Q: What does DFT-r2SCAN give for Pb5 Sn1 Y2 [P4/mmm]?
A: The highest vibration at Γ, without the longitudinal shift is 126 cm⁻¹ and the lowest optical vibration is -13 cm⁻¹.

Task: estimate the DFT-r2SCAN result for Bi1 F4 K1 [Pmmn].
Answer: highest vibration at Γ, without the longitudinal shift 465 cm⁻¹, scattering efficiency of the strongest Raman line between 120 and 400 cm⁻¹ 19.5 10⁻⁹ per cm and steradian, scattering efficiency of all the Raman lines between 120 and 400 cm⁻¹, longitudinal ones aside 102.7 10⁻⁹ per cm and steradian and share of the strongest Raman line between 120 and 400 cm⁻¹ in the spectrum's area 11 %

Task: estimate the r2SCAN+rVV10 result for GeClF [P21].
Answer: highest vibration at Γ, without the longitudinal shift 435 cm⁻¹, strongest Raman line between 120 and 400 cm⁻¹ 295 cm⁻¹, scattering efficiency of the strongest Raman line between 120 and 400 cm⁻¹ 540.4 10⁻⁹ per cm and steradian, scattering efficiency of all the Raman lines between 120 and 400 cm⁻¹, longitudinal ones aside 878.7 10⁻⁹ per cm and steradian and share of the strongest Raman line between 120 and 400 cm⁻¹ in the spectrum's area 39 %

Q: What does DFT-r2SCAN give for H4 Sn1 Ta5 [P-4m2]?
A: The highest vibration at Γ, without the longitudinal shift is 1304 cm⁻¹, the lowest optical vibration is 68 cm⁻¹ and the frequency of H in step with its own copies is 1183 cm⁻¹.

Q: What does DFT-r2SCAN give for Li6ScAl2 [P-3m1]?
A: The highest vibration at Γ, without the longitudinal shift is 411 cm⁻¹, the lowest optical vibration is 141 cm⁻¹ and the root-mean-square frequency of the vibrations is 288 cm⁻¹.

Task: estimate the DFT-r2SCAN result for fergusonite lanthanum niobate [C2/c].
Answer: highest vibration at Γ, without the longitudinal shift 803 cm⁻¹, strongest Raman line between 700 and 1400 cm⁻¹ 803 cm⁻¹, scattering efficiency of the strongest Raman line between 700 and 1400 cm⁻¹ 319.1 10⁻⁹ per cm and steradian, scattering efficiency of all the Raman lines between 700 and 1400 cm⁻¹, longitudinal ones aside 319.1 10⁻⁹ per cm and steradian and share of the strongest Raman line between 700 and 1400 cm⁻¹ in the spectrum's area 23 %
In the lab, it shows a highest zone-centre phonon of 803.4 cm⁻¹ (monoclinic fergusonite, powder, 300 K, Raman spectroscopy).

Task: estimate the DFT-r2SCAN result for Ag2 Al1 B1 S4 [Pc].
Answer: highest vibration at Γ, without the longitudinal shift 639 cm⁻¹, frequency of the strongest infrared line 571 cm⁻¹, share of the strongest infrared line in the strength of all 20 %, strength of the strongest infrared line 634 km/mol per formula unit and strength per volume of all the infrared lines 21.21 km/mol per Å³

Task: estimate the r2SCAN+rVV10 result for Al1 Br6 Sc1 [R3].
Answer: highest vibration at Γ, without the longitudinal shift 333 cm⁻¹, strongest Raman line between 120 and 400 cm⁻¹ 174 cm⁻¹, scattering efficiency of the strongest Raman line between 120 and 400 cm⁻¹ 286.4 10⁻⁹ per cm and steradian, scattering efficiency of all the Raman lines between 120 and 400 cm⁻¹, longitudinal ones aside 483.9 10⁻⁹ per cm and steradian and share of the strongest Raman line between 120 and 400 cm⁻¹ in the spectrum's area 45 %

Task: estimate the r2SCAN+rVV10 result for LiSb2O3I [P321].
Answer: highest vibration at Γ, without the longitudinal shift 696 cm⁻¹, strongest Raman line between 120 and 400 cm⁻¹ 206 cm⁻¹, scattering efficiency of the strongest Raman line between 120 and 400 cm⁻¹ 1118.7 10⁻⁹ per cm and steradian, scattering efficiency of all the Raman lines between 120 and 400 cm⁻¹, longitudinal ones aside 2699.3 10⁻⁹ per cm and steradian and share of the strongest Raman line between 120 and 400 cm⁻¹ in the spectrum's area 34 %

Task: estimate the DFT-r2SCAN result for NaOCN (sodium cyanate) [Pnma].
Answer: highest vibration at Γ, without the longitudinal shift 2341 cm⁻¹, frequency of the strongest Raman line 140 cm⁻¹, scattering efficiency of the strongest Raman line above 50 cm⁻¹ 72.8 10⁻⁹ per cm and steradian, scattering efficiency of all the Raman lines above 50 cm⁻¹, longitudinal ones aside 218.6 10⁻⁹ per cm and steradian and share of the strongest Raman line in the area of all above 50 cm⁻¹, longitudinal ones aside 33 %

Q: What does r2SCAN+rVV10 give for Br6 Cs2 Hg1 Sr1 [I4/m]?
A: The highest vibration at Γ, without the longitudinal shift is 171 cm⁻¹, the frequency of the strongest Raman line is 171 cm⁻¹, the scattering efficiency of the strongest Raman line above 50 cm⁻¹ is 174.1 10⁻⁹ per cm and steradian, the scattering efficiency of all the Raman lines above 50 cm⁻¹, longitudinal ones aside is 466.0 10⁻⁹ per cm and steradian and the share of the strongest Raman line in the area of all above 50 cm⁻¹, longitudinal ones aside is 37 %.

Q: What does DFT-r2SCAN give for L21 ScPd2Ga?
A: The highest vibration at Γ, without the longitudinal shift is 234 cm⁻¹, the lowest optical vibration is 95 cm⁻¹ and the frequency of Sc in step with its own copies is 217 cm⁻¹.